Benchmark for SrZn5 (Pnma)

Volume. Calculations give 18.72 Å³/atom with r²SCAN. Measurements give 19.59 Å³/atom (diffraction).